Calculations on SrAl2O4 (Pnma) with GGA-PBEsol yield a calculated minimum direct energy gap of 4.514 eV. In experiments on SrAl2O4 (P21), the band gap is 6.5 eV.

With optB88-vdW, we obtain for orthorhombic K3AuO2 (Ibam) a calculated minimum direct energy gap of 2.006 eV.

With r²SCAN, we obtain for CsBaF3 (R3c) a calculated minimum direct energy gap of 6.468 eV.

Calculations on rock-salt BaO (Fm-3m) with DSH yield a calculated minimum direct energy gap of 4.607 eV. In the lab, BaO (Fm-3m) shows a smallest direct gap of 3.98 eV (NaCl type, single crystal, 2 K, direct gap at X point).

Calculations on AlB7N8 (P3m1) with DFT-LDA yield a calculated minimum direct energy gap of 4.557 eV.

With r²SCAN, we obtain for Zn4SeS2Te (I-4) (-2% biaxial strain in the (100) plane) a calculated minimum direct energy gap of 2.019 eV.

With B3PW91, we obtain for monoclinic Al2B2AsP3 (Pm) a calculated minimum direct energy gap of 1.894 eV.

With HSE, we obtain for rhombohedral Sc2InAl2N5 (R-3m) a calculated minimum direct energy gap of 2.869 eV and a hole effective mass (harmonic mean over directions) of 0.611 m_e.

Calculations on orthorhombic CaSO4 (Pmn21) with r²SCAN yield a calculated minimum direct energy gap of 7.164 eV.

Calculations on orthorhombic FrK3I4 (Cmmm) with r²SCAN+D3(BJ)-ATM yield a calculated minimum direct energy gap of 4.341 eV.

Calculations on orthorhombic KAlS3 (Cmc21) with PBE0-1/3 yield a calculated minimum direct energy gap of 2.088 eV.

Calculations on monoclinic HfSn2S4Se2 (Cm) with optB88-vdW yield a calculated minimum direct energy gap of 0.749 eV.

Calculations on Sc2O3 (C2/m) (on the lattice of Ga2O3) with DD-RSH-CAM (remark: doubtful: a control may not isolate what it is meant to, or may not be quite as described) yield a calculated minimum direct energy gap of 6.241 eV. Measurements on unstrained Sc2O3 (Ia-3) find a band gap of 6.3 eV.

With rev-vdW-DF2, we obtain for AgAlS2 (R-3m) a calculated minimum direct energy gap of 2.063 eV. Measurements on AgAlS2 (chalcopyrite, I-42d) find a band gap of 3.13 eV.

Calculations on trigonal TlAl3P4 (P3m1) with r²SCAN yield a calculated minimum direct energy gap of 1.397 eV.

With PBE0, we obtain for rhombohedral BaCa2SeO6 (R-3) ((0001) plane strained biaxially by -1%) a calculated minimum direct energy gap of 5.848 eV, an elastic strain energy of 2.220 meV/atom and a mean in-plane stress σ_∥ (positive = tensile) of -2.559 GPa.

Calculations on rhombohedral TlBiTe2 (R3m) with HSE yield a calculated minimum direct energy gap of 0.924 eV.

With r²SCAN+D3(BJ)-ATM, we obtain for Ti2SiGeO8 (I-4m2) (on the lattice of Sn2SiGeO8) a calculated minimum direct energy gap of 2.680 eV.

With HSE, we obtain for rhombohedral Ga4SiGe3O14 (R-3m) a calculated minimum direct energy gap of 2.834 eV.

With HSE03, we obtain for rhombohedral Mg2Cd3S3Se2 (R3m) ((0001) plane strained biaxially by -1.5%) a calculated minimum direct energy gap of 1.683 eV.

Calculations on monoclinic CsRb3Cl8 (Cm) with HSE yield a calculated minimum direct energy gap of 3.361 eV.

With DD-RSH-CAM, we obtain for tetragonal Sr4Sb2O (I4mm) ((001)-plane biaxial strain: +2.4%, cell clamped out of plane) a calculated minimum direct energy gap of 2.022 eV.

Calculations on tetragonal BaO2 (I4/mmm) ((110)-plane biaxial strain: -4.5%, cell clamped out of plane) with GW (G0W0@HSE06) yield a calculated minimum direct energy gap of 4.290 eV.

Calculations on CSe (P213) with HSE yield a calculated minimum direct energy gap of 2.539 eV.

Calculations on rhombohedral Cd2Hg3Te5 (R3m) ((0001)-plane biaxial strain: -3%, cell clamped out of plane) with HSE yield a calculated minimum direct energy gap of 0.533 eV.

Calculations on trigonal Sn2P2Te5 (P-3m1) with sX-LDA (remark: doubtful: the gap is so narrow that the bands may be crossed or inverted) yield a calculated minimum direct energy gap of 0.139 eV.

Calculations on trigonal InGaTe2 (P3m1) with r²SCAN+rVV10 yield a calculated minimum direct energy gap of 0.591 eV.

Calculations on CsKPbF6 (P3m1) with HSE yield a calculated minimum direct energy gap of 5.676 eV.

With HISS, we obtain for monoclinic ZrPt2SSe5 (Cm) a calculated minimum direct energy gap of 1.657 eV.

Calculations on P (Amm2) (-2% biaxial strain in the (001) plane) with mTASK yield a calculated minimum direct energy gap of 1.938 eV. In the lab, unstrained P (black phosphorus (orthorhombic), Cmce) shows a band gap of 0.33 eV (4.4 K, scanning tunneling spectroscopy).

With HSEsol, we obtain for cubic LiYAuAl (F-43m) a calculated minimum direct energy gap of 1.416 eV.

With HSE, we obtain for cubic Hf4Au4InGa3 (P-43m) (at 2 GPa) a calculated minimum direct energy gap of 0.761 eV.